Computed values

YCuSn intermetallic in Pnma, no. 62 by r²SCAN => electrons per atom (filled shells, Sn 5p) 3.4, band centre from the Fermi level (filled shells, Sn 5p) -2.70 eV
Ba₃Ag₂Zn₄ intermetallic in C2/m, no. 12 by r²SCAN => states at the Fermi level per eV per atom of its element (Ba 5d) 0.90, states at the Fermi level per eV per atom of its element (Ag 4d) 0.025, states at the Fermi level per eV per atom of its element (Zn 3d) 0.004
rhodium zinc germanide (Rh₆Zn₅Ge) in Cmmm, no. 65 by r²SCAN => unscreened plasma energy of free electrons 5.97 eV, least unscreened plasma energy over polarisations 5.70 eV, lowest plasmon 19.18 eV, sunlight absorbed by an opaque piece 40 %, daylight through a 10 nm film 27 %, width of hyperbolic range 0.00 eV
InZrSeS in R3m by r²SCAN => interband ε2 (3 eV) 7.6, interband ε2 (5 eV) 9.8
Ti9ZnBi2 in P4/mmm by r²SCAN => electrons per atom (filled shells, Bi 6p) 3.8, band centre from the Fermi level (filled shells, Bi 6p) -4.06 eV
magnesium rhodium germanide (MgRh₂Ge₂) in P2₁/m, no. 11 by r²SCAN => mean Bader charge (Mg) 1.62 e, mean Bader charge (Rh) -0.97 e, mean Bader charge (Ge) 0.16 e
TaFeNiRh intermetallic in Pmmm, no. 47 by r2SCAN with spin–orbit coupling => orbital moments (spins along b, Ni) 0.004 μB, orbital moments (spins along b, Rh) 0.007 μB
lanthanum rhodium silicide (La₄Rh₃Si) in Pmm2, no. 25 by r²SCAN => field gradient Vzz (Si) -1.39 ×10²¹ V/m², field gradient's asymmetry (Si) 0.15
ThSbSe in P4/nmm by r2SCAN+rVV10 (remark: metallic, and in good metals electrons carry most of the heat) => electronic thermal conductivity by Wiedemann Franz at 300 K (r2SCAN) 36 W/(m K), bulk over shear modulus 2.13, longitudinal sound speed 3.96 km/s, transverse sound speed 2.13 km/s, mean sound speed 2.38 km/s, Debye temperature 237 K, minimum lattice thermal conductivity 0.51 W/(m K)
barium silver chromium telluride (BaAgCrTe₃) in P2₁/m, no. 11 by r2SCAN+rVV10 => elastic constant (C44) 25.8 GPa, elastic constant (C55) 16.0 GPa, elastic constant (C66) 36.3 GPa, elastic constant (C15) -4.5 GPa, elastic constant (C25) -4.5 GPa, elastic constant (C35) 7.9 GPa
Pr₉Sb₅O₅ in P4/n, no. 85 by r2SCAN+rVV10 => reflectance (450 nm) 34 %, reflectance (550 nm) 37 %, reflectance (633 nm) 34 %, reflectance (650 nm) 33 %
VFe₃Ni₁₂ intermetallic in P4/mmm, no. 123 by r²SCAN => states at the Fermi level 0.58 per eV per atom
C₄H₈CdO₆ in P2₁/c, no. 14 by r2SCAN+rVV10 => electrons per atom (filled shells, Cd 4d) 10, band centre from the valence band top (filled shells, Cd 4d) -5.76 eV, electrons per atom (filled shells, H 1s) 0.5, band centre from the valence band top (filled shells, H 1s) -5.48 eV, electrons per atom (filled shells, C 2p) 2.5, band centre from the valence band top (filled shells, C 2p) -4.80 eV
Ba2NpSe2S2 in I4/mmm by r2SCAN+rVV10 => magnetic moment 0.00 μB/atom
C₇H₇N₃O₂S in P1̄, no. 2 by r2SCAN+rVV10 => energy above hull 325 meV/atom, cohesive energy 4.78 eV/atom, density 1.61 g/cm³
Zr₃NbCu₂ intermetallic in P4/mmm, no. 123 by r²SCAN => states at the Fermi level per eV per atom of its element (Zr 4d) 1.08, states at the Fermi level per eV per atom of its element (Nb 4d) 1.48, states at the Fermi level per eV per atom of its element (Cu 3d) 0.14
Th6C3N2H in C2/m by r²SCAN => resistivity times mean free path along worst axis 20.7 ×10⁻¹⁶ Ω m²
Cs5TaO4F2 in Amm2 by r2SCAN+rVV10 => mean Bader basin volume (Cs) 35.3 Å³, mean Bader basin volume (Ta) 12.8 Å³, mean Bader basin volume (O) 19.7 Å³, mean Bader basin volume (F) 17.7 Å³
rubidium lead magnesium fluoride (Rb₄PbMg₃F₁₂) in Im3̄m, no. 229 by r²SCAN => volume 15.3 Å³/atom
actinium tin oxide (Ac₅Sn₂O₁₂) in C2/m, no. 12 by r²SCAN => mean Bader basin volume (Ac) 22.5 Å³, mean Bader basin volume (Sn) 10.2 Å³, mean Bader basin volume (O) 16.2 Å³
Au₃Zn₄ intermetallic in R3̄m, no. 166 by r²SCAN => electrons per atom (filled shells, Au 5d) 9.8, band centre from the Fermi level (filled shells, Au 5d) -5.24 eV, electrons per atom (filled shells, Zn 3d) 10, band centre from the Fermi level (filled shells, Zn 3d) -7.70 eV
rubidium potassium plutonium chloride (RbKPuCl₆) in Cc, no. 9 by r2SCAN+U => volume 30.9 Å³/atom
sodium chromium tin selenide (Na₃Cr₃SnSe₈) in R3̄m, no. 166 by r²SCAN => electron effective mass 0.21 m_e
cesium protactinium platinum antimonide (CsPaPt₂Sb₂) in P3̄m1, no. 164 by r2SCAN+rVV10 => quadrupole coupling size (Sb) 150 MHz, highest NQR line (Sb) 45.1 MHz
Sr₂Rh₃IrGa₄ intermetallic in P4̄m2, no. 115 by r²SCAN => reflectance (450 nm) 55 %, reflectance (550 nm) 59 %, reflectance (633 nm) 63 %, reflectance (650 nm) 63 %
Ce₂NCl₂F in Ibam, no. 72 by r2SCAN+U => electrons per atom (filled shells, Cl 3p) 5.5, band centre from the valence band top (filled shells, Cl 3p) -4.60 eV, electrons per atom (filled shells, F 2p) 5.5, band centre from the valence band top (filled shells, F 2p) -6.81 eV
bismuth copper telluride (BiCuTe₂) in Pnma, no. 62 by r2SCAN+rVV10 => bulk over shear modulus 2.19, longitudinal sound speed 3.01 km/s, transverse sound speed 1.60 km/s, mean sound speed 1.79 km/s, Debye temperature 172 K, minimum lattice thermal conductivity 0.36 W/(m K)
Cs2CuPdO4 in Amm2 by r²SCAN => distance to the next valence band of its spin 0.00 eV
Y4IrSi3 in Pmm2 by r²SCAN => magnetisation 0.028 T, spin polarisation at Fermi level 6 %
strontium nickel tungsten oxide (Sr₂NiWO₆) in C2/m, no. 12 by r2SCAN+U => Neel temperature 36 K, mean field temperature 48 K, Curie Weiss temperature -52 K, magnon bandwidth 13 meV, fastest magnon speed 9.1 km/s [experiment: Sr2NiWO6 (I4/m): Néel temperature = 56 K (from the magnetic susceptibility, on a polycrystal), Curie-Weiss temperature = -175 K]
hafnium molybdenum silicide (Hf₂MoSi₂) in P4/mbm, no. 127 by r²SCAN => bulk modulus 183 GPa
Pd₉CuAu₂ intermetallic in P4/mmm, no. 123 by r²SCAN => formation energy -0.06 eV/atom